DFT results

formula & symmetry & system & method & remark & highest zone-center phonon [cm⁻¹] & experiment \\
\hline
CdMgSe₂ & R3m & - & MACE-MPA-0 (machine-learned potential) & without LO-TO splitting & 266 & - \\
hexagonal close-packed Mg & - & under biaxial strain of -1.5% in the (101̄0) plane & GGA-PBEsol & without LO-TO splitting & 276 & unstrained Mg (hcp, P63/mmc): highest zone-centre phonon = 7.23 THz (290 K, Γ3+ mode, from force-constant fit to measured phonon data) \\
AlScYN₃ & P3m1 & - & PET-MAD-S 1.6 (machine-learned potential) & without LO-TO splitting & 705 & - \\
CuRuPtMo₉ & P4mm & - & MACE-MPA-0 (machine-learned potential) & without LO-TO splitting & 206 & - \\
TaSbSe₅ & I4mm & - & MACE-MPA-0 (machine-learned potential) & without LO-TO splitting & 253 & - \\
HfGeO₄ & I4₁md & - & SevenNet-l3i5 (machine-learned potential) & without LO-TO splitting & 808 & - \\
Pb₂SSe & - & sheet, uniaxially strained in-plane by +2%, normal to a shortest lattice vector, remaining dimensions unchanged & GGA-PBE & without LO-TO splitting & 239 & - \\
WVN₂ & Pmm2 & - & SevenNet-l3i5 (machine-learned potential) & without LO-TO splitting & 634 & - \\
ZrS₂ & - & sheet & LDA & without LO-TO splitting & 345 & - \\
Al₄TeSe₂S & - & sheet, uniaxially strained in-plane by +4%, normal to a shortest lattice vector, remaining dimensions unchanged & GGA-PBEsol & without LO-TO splitting & 447 & - \\
Sn₄CuAuNi₂ & P2/m & - & SevenNet-l3i5 (machine-learned potential) & without LO-TO splitting & 224 & - \\
Ge₃Si₅ & P3m1 & biaxially strained by -1.5% in the (0001) plane, cell otherwise fixed & PET-MAD-S 1.6 (machine-learned potential) & without LO-TO splitting & 504 & - \\
cubic perovskite CaCsF₃ & Pm3̄m & - & GGA-PBEsol & without LO-TO splitting & 368 & - \\
ZrSe2 & P42/nmc & - & PET-MAD-S 1.6 (machine-learned potential) & without LO-TO splitting & 247 & - \\
Bi₂Mg₂Ca & P3̄m1 & - & PET-OMat-S (machine-learned potential) & without LO-TO splitting & 224 & - \\
zinc-blende BP & F4̄3m & -2% uniaxial deformation along [110] & CHGNet 0.3.0 (machine-learned potential) & without LO-TO splitting & 558 & unstrained BP (zinc blende, F-43m): highest zone-centre phonon = 794 cm⁻¹ (300 K, Raman scattering) \\